face-centered cubic iridium; AM05; mean atomic volume 14.0 Å^3/atom; vs experimental value: volume 14.15 Å³/atom (diffraction)
ceria (CeO2) (Fm-3m), -2% biaxial strain in the (001) plane; SevenNet-0 (machine-learned potential); energy difference ΔE with respect to the unstrained lattice 11.15 meV atom⁻¹; avg. in-plane stress (+ = tension) -6.580 GPa